{"compound": "nitratine (sodium nitrate)", "system": "-2% biaxial strain in the (0001) plane", "experiment": "NaNO3 (R-3c): highest zone-centre phonon 1384 cm⁻¹ (powder, film, micro-Raman)", "method": "GGA-PBE", "remark": "without LO-TO splitting", "highest optical phonon frequency at Γ [cm⁻¹]": 1371}
{"compound": "InBN2", "space_group": "P-4m2", "method": "PET-OMAD-S (machine-learned potential)", "remark": "without LO-TO splitting", "highest optical phonon frequency at Γ [cm⁻¹]": 890}
{"compound": "AuSn", "space_group": "P63/mmc", "system": "on the lattice of PtSn", "method": "CHGNet 0.3.0 (machine-learned potential)", "remark": "doubtful: it relaxed to a cell whose proportions differ from the given one's by over 8%; without LO-TO splitting", "highest optical phonon frequency at Γ [cm⁻¹]": 139}
{"compound": "ordered CaS0.5Se0.5", "space_group": "P-6m2", "method": "GGA-PBE", "remark": "without LO-TO splitting", "highest optical phonon frequency at Γ [cm⁻¹]": 220}